Crystal  Symmetry  experiment  Method  Remark  Result
YCoC (yttrium cobalt carbide)  P4/mmm  -  r2SCAN  -  largest local moment 1.31 μ_B; saturation magnetisation μ_0M_s 0.00 T; spin polarization ratio at the Fermi energy (absolute value) 0.00 %; energy advantage of parallel spin alignment over the best alternative arrangement -140 meV per magnetic atom
DyZrSb (dysprosium zirconium antimonide)  I4/mmm  ordered moment = 4.6 μB (powder, for Dy, 2 K, neutron diffraction)  r2SCAN+rVV10  4f moments left out; the magnetic order is undecided  largest local moment 0.04 μ_B; saturation magnetisation μ_0M_s 0.02 T; spin polarization ratio at the Fermi energy (absolute value) 6 %; energy advantage of parallel spin alignment over the best alternative arrangement 0.0 meV per magnetic atom
lithiated spinel LiTiO2  -  -  r2SCAN  -  largest local moment 0.58 μ_B; saturation magnetisation μ_0M_s 0.04 T; spin polarization ratio at the Fermi energy (absolute value) 12 %; energy advantage of parallel spin alignment over the best alternative arrangement -10 meV per magnetic atom
TaMn2 Laves phase  -  -  r2SCAN  -  largest local moment 2.76 μ_B; saturation magnetisation μ_0M_s 0.00 T; spin polarization ratio at the Fermi energy (absolute value) 0.00 %; energy advantage of parallel spin alignment over the best alternative arrangement -90 meV per magnetic atom
CoCrO3 (cobalt chromium oxide)  R3c  -  r2SCAN  -  largest local moment 2.35 μ_B; saturation magnetisation μ_0M_s 0.77 T; energy advantage of parallel spin alignment over the best alternative arrangement 17 meV per magnetic atom
VWO4  Pnc2  -  r2SCAN+U  -  largest local moment 1.59 μ_B; saturation magnetisation μ_0M_s 0.54 T; energy advantage of parallel spin alignment over the best alternative arrangement 12 meV per magnetic atom
Zn3CoS4  I-42m  -  r2SCAN  -  largest local moment 2.36 μ_B; saturation magnetisation μ_0M_s 0.00 T; energy advantage of parallel spin alignment over the best alternative arrangement -11 meV per magnetic atom
BaSr3Eu2Mg2Si4O16  P2/c  -  r2SCAN  the magnetic order is undecided  largest local moment 6.70 μ_B; saturation magnetisation μ_0M_s 0.45 T; energy advantage of parallel spin alignment over the best alternative arrangement 0.0 meV per magnetic atom
CaGd2ThAs4 (calcium gadolinium thorium arsenide)  Cmmm  -  r2SCAN+rVV10  -  largest local moment 7.04 μ_B; saturation magnetisation μ_0M_s 0.00 T; spin polarization ratio at the Fermi energy (absolute value) 0.00 %; energy advantage of parallel spin alignment over the best alternative arrangement -6.9 meV per magnetic atom
WFe2B2  P4/mbm  -  r2SCAN  -  largest local moment 2.61 μ_B; saturation magnetisation μ_0M_s 0.00 T; spin polarization ratio at the Fermi energy (absolute value) 0.00 %; energy advantage of parallel spin alignment over the best alternative arrangement -47.3 meV per magnetic atom
intermetallic MnFe3  Fm-3m  -  r2SCAN  -  largest local moment 3.46 μ_B; saturation magnetisation μ_0M_s 2.72 T; spin polarization ratio at the Fermi energy (absolute value) 69 %; energy advantage of parallel spin alignment over the best alternative arrangement 65 meV per magnetic atom
Ca3LaTaV2WO12  P2_1  -  r2SCAN+U  -  largest local moment 2.02 μ_B; saturation magnetisation μ_0M_s 0.00 T; energy advantage of parallel spin alignment over the best alternative arrangement -17 meV per magnetic atom
intermetallic MnFeNi8  P4/m  -  r2SCAN  -  largest local moment 3.55 μ_B; saturation magnetisation μ_0M_s 1.31 T; spin polarization ratio at the Fermi energy (absolute value) 66 %; energy advantage of parallel spin alignment over the best alternative arrangement 37 meV per magnetic atom
B1 MnO  -  ordered moment = 4.79 μB (for Mn)  r2SCAN+U  -  largest local moment 4.25 μ_B; saturation magnetisation μ_0M_s 0.00 T; energy advantage of parallel spin alignment over the best alternative arrangement -71 meV per magnetic atom
Fe2O3 (iron oxide)  Pnnm  Fe2O3 (α, R-3c): ordered moment = 4.9 μB (for Fe, 4.2 K); Fe2O3 (γ (maghemite)): saturation magnetisation = 0.52 T (saturation)  r2SCAN+U  -  largest local moment 3.82 μ_B; saturation magnetisation μ_0M_s 0.00 T; energy advantage of parallel spin alignment over the best alternative arrangement -280.7 meV per magnetic atom
Na3CaFe2(PO4)3  C2/c  -  r2SCAN+U  -  largest local moment 3.44 μ_B; saturation magnetisation μ_0M_s 0.00 T; energy advantage of parallel spin alignment over the best alternative arrangement -2 meV per magnetic atom